Computed values

Compound; Symmetry; Case; Theory; Remark; Theoretical lowest direct band-gap energy E_dir [eV]; experiment
ordered AlP₀.₇₅As₀.₂₅; Amm2; -; PBE0; -; 2.804; -
PbHgSSe; R3m; -; HSE06; -; 1.357; -
ordered Ge₁.₅Sn₁.₅N₄; P6̄; -; HSE06@PBE; -; 2.002; -
Al2PSb; P3m1; -1% uniaxial strain along [11-20]; HSE06@PBE; -; 0.888; -
defect chalcopyrite cadmium indium selenide; -; -; PBE; -; 0.930; smallest direct gap = 1.49 eV (β, absorption edge)
Ba1 Bi1 Hf1 Na1 O6; F4̄3m; -; HSE06@PBE; -; 2.836; -
Bi1 Ge2 S5 Sb1; Cm; uniaxial strain ε = -0.5% along [001]; HSE06@PBE; -; 0.793; -
O6 Se2 Ti1; P2₁/c; under biaxial strain of +1.6% in the (001) plane, other dimensions fixed; PBE0; -; 4.621; -
ordered Mg₀.₇₅Zn₀.₂₅O; Pm3̄m; -; PBE0; -; 6.341; -
ordered Cd₀.₂₅Mg₀.₇₅O; Cm; strained +3.6% in shear between [010] and [001]; PBE; -; 1.806; -
zincblende Si₀.₅Ge₀.₅; -; -0.8% isotropic strain within the (110) plane; PBE; -; 1.379; -
TiO₂ (titanium dioxide); Fd3̄m; +0.75% isotropic strain within the (001) plane; GW (G0W0@PBE); -; 5.646; unstrained TiO2 (anatase, I41/amd): smallest direct gap = 3.98 eV (experiment quoted from earlier work)
ordered Sn₀.₅Si₀.₅O₂; Cmmm; -; PW91; -; 1.798; -
ordered Hf₀.₂₅Zr₀.₇₅O₂; Pmmm; -; PBE0; -; 5.772; -
Cd4 Ge1 O12 Si1 Sn2; R3; constrained to the Zn₄Sn₂SiGeO₁₂ lattice; r2SCAN+rVV10; doubtful; 2.674; -
Mo1 S1 Se1; P3̄m1; uniaxial strain ε = +4.5% along [0001]; PBE0; -; 2.949; -
KCaZrTaO6; F-43m; at 6 GPa; PBEsol; -; 2.747; -
Cd1 Mg2 S4 Zn1; C2/m; -; HSE06@PBE; -; 2.301; -
HfZr2SiO8; C2/m; -3% uniaxial strain along [100]; GW (G0W0@PBE); -; 4.295; -
Al2 Hf1 O6 Sr1; Imm2; -; HSE06@PBE; -; 5.943; -
cubic lead titanate; Pm3̄m; relaxed from Pm-3m; PBE; -; 1.611; -
Ga1 In1 O3; R3c; -; r2SCAN; -; 2.454; Ga1 In1 O3 (β-Ga2O3 type, C2/m): band gap = 3.3 eV (approximate)
wurtzite CdTe; P63mc; -; LDA; -; 0.438; CdTe (P63mc): band gap = 1.47 eV (film, UV-Vis absorption)
rutile SnO2; P42/mnm; -1% biaxial strain in the (001) plane; PBE0@PBE; -; 3.654; SnO2 (P42/mnm): band gap = 3.5 eV (n-type electrode)